Simulation summary

MnIrSi<sub>2</sub> (C2/m, monoclinic) | DFT (LDA) | calculated E<sub>gap</sub>: 0.0 eV
SrInN (P4/nmm, tetragonal) | vdW-DF2 | calculated E<sub>gap</sub>: 0.0 eV
Zn5SeTe4 (I-4) | evGW0@r2SCAN | calculated E<sub>gap</sub>: 2.6 eV
Ni2Ag2In5Bi (P3m1), (11-20) surface, 4.5 Å film | hybrid DFT (HSE06) | calculated E<sub>gap</sub>: 0.0 eV
Ag<sub>7</sub>In<sub>3</sub>(100) slab (C2/m, monoclinic), 21.9 Å slab | BEEF-vdW | calculated E<sub>gap</sub>: 0.0 eV
Sc<sub>2</sub>ZrO(100) slab (Cmmm, orthorhombic), 4.8 Å slab | MVS | calculated E<sub>gap</sub>: 0.0 eV
InGa5TeSe5 (Cm) | HSE06+D3 | calculated E<sub>gap</sub>: 1.6 eV
Na<sub>2</sub>SrCoO<sub>4</sub>(100) slab (I-4, tetragonal), 8.5 Å slab | hybrid DFT (HSE06) | calculated E<sub>gap</sub>: 2.1 eV
LaCu<sub>2</sub>F<sub>6</sub>(010) slab (C2/m, monoclinic), 6.1 Å slab | hybrid DFT (HSE06) | calculated E<sub>gap</sub>: 0.4 eV
SnTiNb<sub>2</sub>S<sub>8</sub> (Cm, monoclinic) | DFT (LDA) | calculated E<sub>gap</sub>: 0.0 eV
ThP2S6 (P42/m), (100) surface, 13.9 Å film | hybrid DFT (HSE06) | calculated E<sub>gap</sub>: 0.0 eV
Ag<sub>2</sub>CdSiS<sub>3</sub>Se(010) slab (Cm, monoclinic), 3.9 Å slab | WC | calculated E<sub>gap</sub>: 2.0 eV
Sc<sub>4</sub>GaGeC<sub>2</sub>(11-20) slab (P-6m2, hexagonal), 4.9 Å slab | hybrid DFT (HSE06) | calculated E<sub>gap</sub>: 0.0 eV
ordered Cs<sub>0.4</sub>Li<sub>0.6</sub>Br (C2/m, monoclinic) | hybrid DFT (HSE06) | calculated E<sub>gap</sub>: 5.6 eV
RuCo<sub>4</sub>Si<sub>5</sub> (P4/mmm, tetragonal) | hybrid DFT (HSE06) | calculated E<sub>gap</sub>: 0.0 eV
rock-salt calcium selenide | r2SCANh | calculated E<sub>gap</sub>: 3.1 eV; vs measured: band gap 3.85 eV